Simulation summary

[MACE-MPA-0+D3(BJ) (machine-learned potential)] Bi4OSe4Te (space group #8): formation energy = -0.5 eV/atom
[DFT-PBEsol] ordered In0.5Ga0.5P (space group #31), +1% uniaxial strain along [100]: longest distance from In to its first shell of neighbours = 2.546 Å, mean transverse strain = -0.251 %
[PET-MAD-S 1.6 (machine-learned potential)] Ga2PSb (space group R3m), -1.2% biaxial strain in the (11-20) plane: energy relative to the unstrained cell = 3.074 meV/atom, mean in-plane stress, positive in tension = -1.683 GPa
[CHGNet 0.3.0 (machine-learned potential)] Na6GeS (space group P-6m2), at 2 GPa: volume = 23 Å³/atom
[DFT-PBEsol] wurtzite AlN, +0.5% uniaxial strain along [0001] (remark: without LO-TO splitting): highest zone-center phonon frequency = 712 cm-1; vs experiment: AlN (F-43m): highest zone-centre phonon = 646 cm⁻¹ (film, infrared spectroscopic ellipsometry)
[MACE-MPA-0 (machine-learned potential)] Ta3Nb3C2B4 (space group P-3m1): elastic constant C44 = 228.2 GPa, Poisson's ratio (Hill average) = 0.246, longitudinal speed of sound in a polycrystal = 7.366 km/s, transverse speed of sound in a polycrystal = 4.273 km/s, elastic Debye temperature = 618.1 K
[DFT-PBE] YCrO4 (space group I41/a), +1% biaxial strain in the (001) plane: net magnetic moment = 0.2 μB/atom
[MACE-MPA-0 (machine-learned potential)] YScInN3 (space group #107): elastic constant C44 = 109.2 GPa, Poisson's ratio (Hill average) = 0.234, longitudinal speed of sound in a polycrystal = 6.664 km/s, transverse speed of sound in a polycrystal = 3.926 km/s, elastic Debye temperature = 547.6 K
[DFT-PBE] KZn4PO3 (space group #187): formation energy = -0.9 eV/atom
[DFT-PBE] CsCl-type TlBr (space group #221): volume = 33 Å³/atom; vs experiment: volume = 31.52 Å³/atom (diffraction)
[r²SCAN+rVV10] MgTiO3, nanosheet: ionization energy = 5.4 eV
[PBE+D3(BJ)] GeSSe, nanosheet, +3% biaxial strain in its plane (remark: doubtful): ionization energy = 6.3 eV
[DFT-r2SCAN] BaSrHfZrO6 (space group F-43m), -2% biaxial strain in the (001) plane: volume = 14 Å³/atom
[SCAN] LaTiO2Te (space group #123): density of states within about 0.2 eV of the Fermi level = 0.419 states/eV per atom
[DFT-PBE] ErVO4 (space group #119): spin polarisation near the Fermi level = -97.05 %, largest spin moment on one atom = 2.875 μB
[DFT-PBE] AlSbO4 (space group #152), +1.5% biaxial strain in the (0001) plane: strain normal to the (0001) plane = -0.591 %
[HSE06@PBE] In2SeS (space group R3m), +0.75% biaxial strain in the (0001) plane (remark: doubtful: the step to a band edge, which was taken from another method's bands, may not hold here): calculated smallest direct gap = 0.734 eV
[PBE+U] Na3VP2O8 (space group C2/c): lattice constant a = 9.285 Å, lattice constant b = 5.072 Å, lattice constant c = 14.09 Å, β of the conventional cell = 91.80 °; vs experiment: a = 9.091, b = 5.035, c = 13.862 Å (powder, joint X-ray and neutron Rietveld refinement, on the paper's own axes)
[MEAM (force field)] PtNi5 (space group #10) (remark: without LO-TO splitting): highest zone-center phonon frequency = 289 cm-1
[DFT-r2SCAN] Si3Sb4 (space group #227): density of states within about 0.4 eV of the Fermi level = 0.577 states/eV per atom
[DFT-PBEsol] Zn2GeGa5 (space group P3m1): formation energy = 0.1 eV/atom
[optB88-vdW] Zr3NbN4 (space group #74) (remark: doubtful: it includes the strain energy of another functional's geometry): formation energy = -1.8 eV/atom
[PET-OMat-S (machine-learned potential)] In2AlSbAs2 (space group I-4m2), -3% biaxial strain in the (001) plane: lowest optical phonon at the zone centre (negative if imaginary) = 38.87 cm⁻¹
[DFT-PBE] Ga2BAs3 (space group #156), +2% biaxial strain in the (0001) plane (remark: without LO-TO splitting): highest zone-center phonon frequency = 603 cm-1